When a neutral O-site vacancy (site 1 of 2) in LAO [Imma] (40 atoms per supercell, pure elements as reference) is calculated with DFT-PBEsol, the formation energy is 6.38 eV. When Cd₅HgS₃Te₂Se [Pm] is calculated with Stillinger-Weber (force field), the Hill-averaged shear modulus GH is 27.52 GPa, the Young's modulus E in the Hill approximation is 70.38 GPa, the Γ-point frequency of the computational cell's topmost phonon branch is 357.3 cm⁻¹, the alloy formation enthalpy from the Pm parent compounds Cd₅HgS₃Te₃ and Cd₅HgS₃Se₃ is 3.344 meV per atom, the Poisson's ratio from the Hill-averaged bulk and shear moduli is 0.279 and the vL (polycrystal) is 3.910 km s⁻¹. We ran r2SCAN+rVV10 on the (001) surface of GaTa4Se8 [F-43m] (15.5 Å film) and found that its calculated bandgap energy is 0.00 eV. Experiment gives bulk GaTa4Se8 (cubic lacunar spinel (high-temperature phase), F-43m) a band gap of 0.15 eV (single crystal, four-probe dc resistivity). We ran DFT-r2SCAN on TiSSe [P6₃mc] (remark: doubtful) and found that its density of states N(E) averaged over approximately EF ± 0.2 eV is 0.125 states/eV per atom.